Calculated properties

Within DFT (PBE), BN (F-43m) (+2.4% uniaxial strain along [110]) is found to have an energy difference ΔE with respect to the unstrained lattice of 8.950 meV atom⁻¹ and a uniaxial normal stress (compression negative) of 19.49 GPa.
SnGeSeS3 (P1) (-1% uniaxial strain along [001]) was studied in r2SCANh, where its theoretical smallest valence-to-conduction band gap at the same k-point equals 2.810 eV.
Y2InAl2N5 (R3m) was studied in DFT-LDA (remark: doubtful: it includes the strain energy of another functional's geometry), where its ΔHf equals -1.28 eV/atom.
HfWO5 (Pmn21) was studied in RPBE, where its me* equals 0.76 m_e.
A free-standing 2D crystal of SnZrTe4 (biaxial strain ε∥ = +2%) was studied in DFT (PBE) (remark: doubtful), where its average DOS within approximately ±0.2 eV of the Fermi level equals 0.370 states/eV per atom.
Within DFT (PBEsol), ordered Ge0.5Si2.5N4 (Pm, monoclinic) (uniaxial strain ∥ [010]: +2%) (remark: doubtful: two programs disagree under PBEsol) is found to have an energy difference ΔE with respect to the unstrained lattice of 6.062 meV atom⁻¹.
Within rigid-ion Morse (force field), tetragonal TiBaO3 (P4mm, tetragonal) (ε_biax = +2% in the (110) plane) (remark: doubtful) is found to have a volume of 13.2 A^3/atom. Measurements on unstrained TiBaO3 (P4mm) find a volume of 12.81 Å³/atom (298 K, diffraction).
SnMgO2 (Amm2, orthorhombic) was studied in PBE+D3(BJ), where its ΔHf equals -1.76 eV/atom.